Simulation summary

compound & symmetry & case & functional & remark & result & expt. \\
\hline
Cr4CN & I-4m2 & - & MACE-MPA-0 (machine-learned potential) & without LO-TO splitting & highest phonon wavenumber at q = 0 (without LO–TO splitting) 579 cm-1 & - \\
PtSbSe & Pmn21 & - & WC & doubtful: it includes the strain energy of another functional's geometry & ΔE (vs. P213 phase) 26.31 meV per atom & - \\
ScTiPbN & P-3m1 & P-3m1 order with 17% unlike pairs & DFT-HSE06 & - & DOS within ~0.4 eV of EF 0.390 states/eV per atom & - \\
BaSrLi2P2 & P-3m1 & - & MS-PBEl & - & cell volume per atom 24.2 A^3/atom & - \\
Ir2NbGe2 & I4/mmm & - & PET-OMat-S (machine-learned potential) & without LO-TO splitting & highest phonon wavenumber at q = 0 (without LO–TO splitting) 346 cm-1 & - \\
Hg3ZnTe4 & R3m & - & GAM & - & GH 12.53 GPa; isotropic Young's modulus in the Voigt–Reuss–Hill (VRH) scheme 32.68 GPa; elastic constant C11 46.42 GPa; elastic constant C12 19.61 GPa; elastic constant C13 16.34 GPa; elastic constant C33 53.32 GPa & - \\
SnO & Pca21 & - & r2SCAN+rVV10 & - & theoretical bandgap energy 1.86 eV & SnO (P4/nmm): band gap = 0.7 eV \\
MoSn3Se8 & - & ultrathin sheet & v2-sregTM & not the ground state & DOS within ~0.2 eV of EF 0.289 states/eV per atom; near-EF spin polarization 36.81 %; largest single-site spin moment (m_max) 0.983 μB & - \\
Na3PuO4 & Fmmm & +2.4% biaxial strain in the (001) plane & PET-OMat-S (machine-learned potential) & - & cell volume per atom 14.0 A^3/atom & unstrained Na3PuO4 (Fmmm): volume = 13.32 Å³/atom (298 K, diffraction) \\
Hg3S2Se & P63mc & - & PET-OMat-S (machine-learned potential) & - & bulk modulus B0 45 GPa & - \\
C10H5ClO3 & P-1 & - & DD-r2SCANH & - & theoretical bandgap energy 5.54 eV & - \\
CuPdAu7 & P-31m & - & PET-OMAD-S (machine-learned potential) & - & formation energy -0.03 eV atom⁻¹ & - \\
CdSc2SnO6 & R3 & - & DFT-PBEsol & - & elastic constant C13 111.3 GPa; elastic constant C33 220.2 GPa; elastic constant C44 60.51 GPa; Poisson's ratio (Voigt–Reuss–Hill average) 0.331; polycrystalline P-wave velocity 6.675 km/s; transverse sound velocity vt of the polycrystalline aggregate 3.353 km/s & - \\
PbMn2STe2 & Imm2 & - & SCAN & not the ground state & largest single-site spin moment (m_max) 4.443 μB & - \\
CrIr2Ni9 & P4/mmm & - & DFT-PBEsol & - & DOS within ~0.4 eV of EF 1.608 states/eV per atom; near-EF spin polarization 12.83 %; GH 115.9 GPa; isotropic Young's modulus in the Voigt–Reuss–Hill (VRH) scheme 301.6 GPa; elastic constant C11 354.4 GPa; elastic constant C12 206.3 GPa & - \\
Au4Cu3In & I4/mmm & +1.6% uniaxial strain along [100] & DFT-PBEsol & - & cell volume per atom 15.4 A^3/atom & - \\